Calculated properties

When Li1 Mg14 Zr1 (#38) is calculated with rev-vdW-DF2, the average DOS within approximately ±0.4 eV of the Fermi level is 0.493 states/eV per atom.
We ran PBEsol on neutral interstitial Sc in C1 Sc3 Sn1 (#221) (35 atoms per supercell, pure elements as reference) and found that its formation energy is 4.6 eV.
We ran PBE on Ge1 Si11 (#115) and found that its unit-cell edge length a is 3.889 Å and its c lattice constant is 16.48 Å.
We ran LDA on Ge1 In2 Te4 (#160) and found that its cell volume per atom is 28 Å^3/atom.
When Si on the P site (site 1 of 3) in Ge3 Na1 P3 (#26) (1 of 12 replaced) is calculated with PET-MAD-S 1.6 (machine-learned potential), the substitution energy E_sub is 1.3 eV.
We ran PBEsol on O6 Sr2 Ti1 Zr1 (#99) and found that its relative permittivity ε_r (electronic contribution, averaged over directions) is 5.023, its n_avg (long-wavelength limit, mean over directions) is 2.241 and its n_e − n_o is -0.081.
We ran PBEsol on an atomically thin sheet of Mo2 Se8 Ta1 W1 (remark: doubtful) and found that its average DOS within approximately ±0.4 eV of the Fermi level is 0.371 states/eV per atom.
When Cd1 Cs1 Se1 Te2 Y1 (#63) is calculated with RPBE (remark: doubtful: it includes the strain energy of another functional's geometry), the ΔH_f is -1.2 eV atom⁻¹.
We ran PET-OMat-S (machine-learned potential) on a neutral Ga vacancy in Al1 C2 Ga1 Zr4 (#187) (32 atoms per supercell, pure elements as reference) and found that its formation energy is 2.3 eV.
When a (110)-oriented sphalerite zinc selenide surface (15.9 Å slab) is calculated with PBE, the EA is 4.2 eV. Experiment gives it an electron affinity of 4.12 eV ((110) face, photoemission ionisation energy minus band gap).
When ZrTiO4 (C2/m) is calculated with SevenNet-0 (machine-learned potential), the ΔH_f is -3.2 eV atom⁻¹. In experiments on ZrTiO4 (alloy, Pbcn), the formation enthalpy is -2024 kJ/mol (298.15 K, oxide-melt solution calorimetry).
When a neutral Se vacancy (site 3 of 3) in nevskite (bismuth monoselenide) (periodic cell with 36 atoms) is calculated with PBE+D3(BJ), the average displacement of first-nearest-neighbor atoms away from the defect site is -0.167 Å and the largest atomic shift in the host crystal is 0.168 Å.
We ran PBEsol on Hf1 N2 Zr1 (#10) and found that its ΔH_f is -2.0 eV atom⁻¹.
When a (100)-oriented As1 In2 N1 surface (#31) (7.8 Å slab) is calculated with HSE06, the EA is 4.1 eV.
We ran PBEsol on a neutral S vacancy (site 10 of 12) in Ca4 Hf3 S12 Zr1 (#6) (periodic cell with 40 atoms) and found that its largest atomic shift in the host crystal is 0.429 Å.
We ran PBE on Mo1 Si2 W1 (#187) and found that its average DOS within approximately ±0.4 eV of the Fermi level is 0.384 states/eV per atom.
We ran r²SCAN on a (11-20)-oriented lithium bismuthate surface (#167) (8.2 Å slab) and found that its EA is 7.2 eV.
When a neutral Co-on-V antisite in CoV2O6 (C2/m) (27-atom cell, from the pure elements) is calculated with PBEsol, the formation energy is 5.6 eV.
When neutral interstitial Se in rock-salt strontium selenide (supercell of 32 atoms, under selenium-rich conditions) is calculated with r²SCAN, the formation energy is 2.1 eV.
When a (010)-oriented Cu3 In2 O6 Sc1 surface (#12) (14.8 Å slab) is calculated with r²SCAN, the surface energy γ is 1.1 J m⁻².
We ran PBE on the (11-20) surface of Pb2CGe (R3m) (4.1 Å film) and found that its ionization energy is 4.4 eV.
When Se on the S site (site 4 of 5) in a sheet of Mo1 Nb2 S10 W2 (1 of 20 replaced) is calculated with PBEsol (remark: doubtful), the electron work function is 5.8 eV.
We ran GFN1-xTB (tight binding) on Ge3Si5 (Pm) and found that its Voigt–Reuss–Hill shear modulus is 41.16 GPa and its aggregate Young's modulus Y (VRH) is 105.2 GPa.
We ran LDA on a neutral C interstitial defect in Al8 Mo1 Ti3 (#38) (36 atoms per supercell, pure elements as reference) (remark: doubtful: it includes the strain energy of another functional's geometry) and found that its formation energy is 0.0 eV.